Computed values

Q: What does DFT (r2SCAN) give for Fe3AlGe2 in P4/mmm?
A: The volume is 11 Å3/atom.

Q: What does DFT (r2SCAN) give for ordered W0.5Mo0.5Rh in P4/mmm?
A: The volume is 15 Å3/atom.

Task: estimate the rVV10 result for VTe2 in P-3m1.
Answer: volume 27 Å3/atom
When VTe2 (C2/m) is measured, the volume is 24.47 Å³/atom (diffraction).

Q: What does DFT (r2SCAN) give for trigonal BaSi2 in P-3m1?
A: The volume is 25 Å3/atom.
When BaSi2 (P-3m1) is measured, the volume is 25.20 Å³/atom (diffraction).

Q: What does DFT (r2SCAN) give for Fe4Ti2SiGe in P4/mmm (1 + 1 superlattice)?
A: The volume is 12 Å3/atom.

Task: estimate the DFT (r2SCAN) result for Ca2LaGeN in P4/mmm.
Answer: volume 23 Å3/atom

Task: estimate the optPBE-vdW result for LaPt4 in I4/mmm.
Answer: volume 20 Å3/atom

Task: estimate the DFT (PBEsol) result for Sc2AlGaN4 in Pm (1 + 1 superlattice).
Answer: volume 12 Å3/atom

Q: What does DFT (r2SCAN) give for CdCN2 in R-3m?
A: The volume is 13 Å3/atom.
Experimentally, it has a volume of 13.10 Å³/atom (diffraction).

Task: estimate the DFT (PBEsol) result for B19 WIr.
Answer: volume 15 Å3/atom
Experiment gives it a volume of 14.78 Å³/atom (diffraction).

Q: What does DFT (PBEsol) give for ThPbS3 in P21/m?
A: The volume is 25 Å3/atom.

Task: estimate the MACE-MPA-0 (machine-learned potential) result for Ti6ZnSn in P4/mmm (1 + 1 superlattice).
Answer: volume 17 Å3/atom

Q: What does DFT-LDA give for ordered Cd0.5Hg0.5O in Pmma (superlattice, 1/1 stacking) (remark: doubtful)?
A: The volume is 13 Å3/atom.
Measurements on Cd0.5Hg0.5O (C2/m) find a volume of 15.04 Å³/atom (diffraction).

Task: estimate the DFT (PBEsol) result for AgCuIn2 in P-6m2.
Answer: volume 19 Å3/atom

Q: What does DFT (r2SCAN) give for V3Ni in Pm-3n?
A: The volume is 12 Å3/atom.

Q: What does MACE-MPA-0 (machine-learned potential) give for Mn3Ni in P-6m2?
A: The volume is 11 Å3/atom.